Within DFT-r2SCAN, fluorite-type LaH$_{2}$ (space group Fm-3m, No. 225) is found to have a relative total energy ΔE of the rutile structure of 259 meV per atom.
Within r2SCAN+rVV10, B1 Li1 O4 Si1(112) surface (space group I-4, No. 82) is found to have a γ$_{surf}$ of 1.45 J/m^2.
Within DFT-HSE06, GdAlF6 (space group Fm-3m) is found to have a calculated E$_{g}$^dir of 9.37 eV.
Within DFT-HSE06, CsNbB2O6 (space group Pmn21) is found to have an atomic volume of 14.9 Å³ per atom. In the lab, it shows a volume of 14.58 Å³/atom (diffraction).
cotunnite-type SrH$_{2}$ was studied in DFT-r2SCAN, where its crystallographic density D$_{x}$ equals 3.34 g/cm3, its formation energy with respect to competing phases equals -573 meV per atom and its E$_{coh}$ equals 2.82 eV/atom. When it is measured, the density is 3.27 g/cm³ (distorted PbCl2 type) and the cohesive energy is 2.69 eV per atom.
Within DFT-r2SCAN, YCu (space group Pm-3m) is found to have an atomic volume of 20.8 Å³ per atom.
LiTlCl4 (space group C2/m) was studied in AFQMC on cohesion (against r2SCAN+rVV10), where its auxiliary-field quantum Monte Carlo correction to the cohesive energy equals -0.04 eV/atom.
Within r2SCAN+U, Co10 Ge3 O16 (space group R-3m, No. 166) is found to have a crystallographic density D$_{x}$ of 5.94 g/cm3 and a formation energy with respect to competing phases of -8 meV per atom.
Within DFT-r2SCAN, CoCu8 (space group P-3m1) is found to have a modulus of elasticity in shear of 60 GPa and a Young's modulus (Y) of 161 GPa.
Ge1 In1 Se1 (space group R-3m, No. 166) was studied in r2SCAN+rVV10, where its modulus of elasticity in shear equals 20 GPa and its Young's modulus (Y) equals 51 GPa.
Mn6 Sn6 Y1 (space group P6/mmm, No. 191) was studied in DFT-r2SCAN, where its modulus of elasticity in shear equals 48 GPa and its Young's modulus (Y) equals 113 GPa.
Within DFT-r2SCAN, Ba4 Fe2 O11 Y2 (space group Pmc2$_{1}$, No. 26) is found to have a modulus of elasticity in shear of 54 GPa and a Young's modulus (Y) of 139 GPa.